Calculated properties

Within HSE06@PBE, the (11-20) surface plane of ordered Ca0.5Sr0.5F2 in R-3m (t_film = 5.9 Å) is found to have a calculated smallest direct gap of 7.290 eV.
A sheet of HfSe6Sn2 in C2/m (number of layers: 1) was studied in LDA, where its calculated smallest direct gap equals 0.721 eV.
The (100) surface plane of BiSbSe3 in Pnma (t_film = 17.4 Å) was studied in r2SCAN, where its calculated smallest direct gap equals 1.346 eV.
Within PBE+rVV10L, AlCl3 in C2/m is found to have a calculated smallest direct gap of 5.237 eV.
The (11-20) surface plane of ordered In0.5Al0.5P0.5As0.5 in R3m (t_film = 4.1 Å) was studied in PBEsol, where its calculated smallest direct gap equals 1.934 eV.
The (100) surface of Ba5P4 in Pnma (8.3 Å film) was studied in HSE06, where its calculated smallest direct gap equals 0.992 eV.
Within PBEsol, the (010) surface of AlBN2 in Cm (6.8 Å film) is found to have a calculated smallest direct gap of 1.922 eV.
Within r2SCAN, a sheet of BN in Fmm2 (3 layers) is found to have a calculated smallest direct gap of 4.818 eV. Experimentally, BN (hexagonal (layered), P63/mmc) has a smallest direct gap of 6.42 eV (film, 300 K, photocurrent excitation spectroscopy).
Within LDA, ordered Ga0.5Al0.5As0.5Sb0.5 in P3m1 is found to have a calculated smallest direct gap of 0.327 eV.
A sheet of MoSTe in R3m (1 layer) was studied in PBE+D3(BJ), where its calculated smallest direct gap equals 1.508 eV.
The (110) surface plane of zinc-blende TeZn (t_film = 6.4 Å) was studied in HSE06, where its calculated smallest direct gap equals 2.827 eV. Experimentally, bulk TeZn (F-43m) has a band gap of 2.26 eV.
The (001) surface of Cs3HF2 in Immm (6.4 Å film) was studied in LDA, where its calculated smallest direct gap equals 3.000 eV.
The (10-10) surface of wurtzite ZnS in P63mc (10.0 Å film) was studied in PBE0@PBE, where its calculated smallest direct gap equals 4.092 eV. In experiments on bulk ZnS (2H, P63mc), the band gap is 3.91 eV (2 K, gap at Gamma).
A sheet of GeHSn was studied in PBEsol (remark: doubtful: the gap is so narrow that the bands may be crossed or inverted), where its calculated smallest direct gap equals 0.028 eV.
Within PBE+D4, a (100) film of ordered In0.5Ga0.5As (t_film ≈ 12 Å, surface ∥ parent {11-20}_hex) is found to have a calculated smallest direct gap of 0.933 eV.
Within PBE, the (11-20) surface plane of In2NP in P3m1 (t_film = 7.8 Å) is found to have a calculated smallest direct gap of 0.681 eV.